DFT results

We ran GFN1-xTB (tight binding) on InGa2N3 (indium gallium nitride) (Cmc21) and found that its volume is 14.2 Å³ per atom. When Cs substituting for Ba in BaFe2PAs (I4mm) (1 in 5) is calculated with vdW-DF-cx (remark: doubtful: it includes the strain energy of another functional's geometry), the substitution energy E_sub is 1.93 eV. We ran PW91 on Ta substituting for W (site 2 of 2) in MgZnW2O8 (P2) (1 in 4) and found that its net magnetic moment of the simulation cell (spin only) is 1 μB and its maximum spin magnetic moment on a single atom is 0.143 μB. We ran DFT-LDA on a (001)-oriented film of intermetallic RhCo (~8 Å thick ({10-11} of the parent hexagonal lattice)) and found that its magnetic moment is 1.12 μ_B/atom. When vanadium-site W (W_V) in VMoN2 (vanadium molybdenum nitride) (P63/mmc) (1 out of 8) is calculated with MACE-MPA-0 (machine-learned potential), the substitution energy E_sub is 1.21 eV. When a 2D sheet of ordered InTe0.5Se0.5 (R3m) (1 layer thick) is calculated with MACE-MPA-0+D3(BJ) (machine-learned potential), the cleaving energy is 0.30 J/m². We ran r2SCAN meta-GGA on the neutral Sc vacancy (V_Sc) in CdSc2O4 (cadmium scandium oxide) (Fd-3m) (28-atom supercell, elemental reference states) and found that its formation energy is 14.18 eV. We ran r2SCAN+D3(BJ) on neutral P on the As site (P_As) (site 3 of 3) in ordered GaAs0.75P0.25 (Cm) (32-atom supercell, elemental reference states) (remark: doubtful: it includes the strain energy of another functional's geometry) and found that its formation energy is -0.10 eV. When the (110) surface of RuO2 (Pa-3) (5.1 Å film) is calculated with r2SCAN meta-GGA, the surface energy σ is 1.95 J/m². When Li4ZnCd3P4 (P-43m) is calculated with GGA-PBE, the ΔEf is -0.49 eV/atom. When a neutral H interstitial (H_i) in argutite (germania) (24-site supercell, μ_O at the O-rich limit) is calculated with GGA-PBEsol (remark: doubtful: it includes the strain energy of another functional's geometry), the formation energy is 1.74 eV. When a (110)-oriented surface of cubic tantalum carbide (11.1 Å thick) is calculated with vdW-DF-cx, the WF is 4.02 eV. Experimentally, TaC (Fm-3m) has a work function of 3.7 eV (vacuum work function). When a (001)-oriented surface of intermetallic CuAuSn (I4/mmm) (12.8 Å thick) is calculated with revPBE (remark: doubtful: it includes the strain energy of another functional's geometry), the surface energy σ is 0.45 J/m². When ordered Ba0.25Sr0.75Te (Pm-3m) is calculated with GGA-PBEsol, the density is 5.015 g/cc, the average nearest-neighbor distance is 3.353 Å, the cell length a is 6.706 Å, the average bond length from Ba to its 6 closest atoms is 3.353 Å and the average bond length from Sr to its 6 closest atoms is 3.353 Å. When a (111)-oriented surface of antifluorite lithium selenide (10.3 Å thick) is calculated with GGA-PBEsol, the electron affinity (EA) is 1.44 eV. When a 2D sheet of ordered GaSe0.5S0.5 (P3m1) (1 layer thick) is calculated with RPBE+D3 (remark: doubtful), the ionisation energy is 6.11 eV. When a (100)-oriented surface of HfO2 (hafnia) (P42/nmc) (9.0 Å thick) is calculated with GGA-PBE, the electron affinity (EA) is 1.95 eV. In experiments on HfO2 (phase not stated), the electron affinity is 2.7 eV. When a (110)-oriented surface of intermetallic OsRuAl4 (C2/m) (5.9 Å thick) is calculated with HSE06 hybrid DFT, the WF is 4.36 eV. We ran r2SCAN+D3(BJ) on a sheet of NbWS2Te2 (Cm) (2 layers) and found that its density of electronic states g(E) within roughly 0.2 eV on either side of the Fermi level is 0.576 states/eV per atom. We ran r2SCAN meta-GGA on a (001)-oriented surface of ordered TiGe0.5Si1.5 (P2/c) (8.6 Å thick) (remark: doubtful: it includes the strain energy of another functional's geometry) and found that its surface energy σ is 1.85 J/m². When a (11-20)-oriented surface of ZrSiC2 (R3m) (9.9 Å thick) is calculated with DFT-LDA (remark: doubtful: it includes the strain energy of another functional's geometry), the surface energy σ is 1.51 J/m². When a (100)-oriented surface of D022 vanadium trialuminide (I4/mmm) (7.5 Å thick) is calculated with PET-OMat-S (machine-learned potential), the surface energy σ is 1.83 J/m². We ran DFT-LDA on the neutral Y vacancy (V_Y) (site 2 of 2) in YScAlN3 (yttrium scandium aluminum nitride) (P1) (supercell of 24 atoms) (remark: doubtful: the moment doesn't fit the electron count, so bands are partly filled on this k-mesh) and found that its net magnetic moment of the simulation cell (spin only) is 1.71 μB and its maximum spin magnetic moment on a single atom is 0.360 μB. We ran PBE+D3(BJ) on a 2D sheet of orthorhombic tungsten ditelluride (2-layer stack) and found that its average nearest-neighbor distance is 2.747 Å, its thickness d from the bottommost to the topmost atom is 11.07 Å and its avg. interlayer spacing is 6.883 Å. We ran r2SCAN+rVV10 on a 2D sheet of rhombohedral tungsten disulfide (1 layer thick) and found that its ionisation energy is 5.89 eV. As measured, WS2 (R3m) has an ionisation energy of 5.74 eV (film, 1 layer). We ran GGA-PBE on ordered Ta0.5Nb0.5AsO5 (Pm) and found that its cell length a is 4.434 Å, its b is 3.823 Å and its c-axis length is 11.54 Å. We ran PBE+D3(BJ) on Ta-site vanadium in WTaSSe3 (P3m1) (1 out of 4) and found that its cell length a is 3.302 Å, its c-axis length is 12.53 Å, its ⟨dNN⟩ (dopant site, 6-fold coordination) is 2.514 Å and its relative change in volume per atom is -1.134 %. When the (100) surface of orthorhombic TiNiSi (Pnma) (6.2 Å film) is calculated with GGA-PBEsol, the density of electronic states g(E) within roughly 0.2 eV on either side of the Fermi level is 0.815 states/eV per atom. When the (001) surface of HfPdSi (Pnma) (11.4 Å film) is calculated with PET-OMat-S (machine-learned potential), the surface energy σ is 2.12 J/m². When a (010)-oriented surface of Al3P2As (Imm2) (17.6 Å thick) is calculated with HSE06@PBE, the calculated direct band gap is 2.280 eV. When the (100) surface of SrRu2As2 (I4/mmm) (4.2 Å film) is calculated with r2SCAN meta-GGA, the electron affinity (EA) is 4.46 eV. When ordered W0.75Mo0.25SeTe0.75S0.25 (Pm) is calculated with PET-OMat-S+D3(BJ) (machine-learned potential), the Hill shear modulus is 32.75 GPa, the Hill Young's modulus EH is 81.61 GPa, the largest normal-mode wavenumber at the simulation cell's Brillouin-zone center is 385.4 cm-1, the energy relative to the composition-weighted average of W3MoSe4Te4 and W3MoSe4S4 in their Pm forms is 10.13 meV atom⁻¹ and the isotropic Poisson ratio (VRH) is 0.246.